Simulation summary

Calculations on SrAu2Ga (space group R-3m) with WC yield a density of states within about 0.2 eV of the Fermi level of 0.444 states/eV per atom and a mean Fermi velocity of 7.863 10⁵ m/s.

With hybrid DFT (HSE06), we obtain for MgIr3 (space group Imm2, no. 44) a density of states within about 0.2 eV of the Fermi level of 0.351 states/eV per atom and a mean Fermi velocity of 7.183 10⁵ m/s.

Calculations on Hf2PtAu (space group Cmmm) with OFR2 yield a volume of 18.3 Å³ per atom.

Calculations on TiPt2S2Se4 (space group C2/m) with DFT (LDA) yield an energy of formation of -0.71 eV per atom.

Calculations on Sr2ZnO3 (space group Immm, no. 71) with DSH yield a theoretical smallest direct gap of 5.204 eV.

With DFT (r2SCAN), we obtain for cesium dichloroiodide (space group P63/mmc, no. 194) an energy of formation of -1.33 eV per atom. As measured, CsICl2 (R-3m) has a formation enthalpy of -511 kJ/mol (powder, reaction calorimetry with aqueous silver nitrate).

With vdW-DF2, we obtain for RhAg2 (space group I4/mmm, no. 139) an energy of formation of 0.18 eV per atom.

With optB88-vdW, we obtain for SrCuAs (space group P63/mmc, no. 194) (remark: doubtful: the gap is so narrow that the bands may be crossed or inverted) a theoretical band gap of 0.05 eV.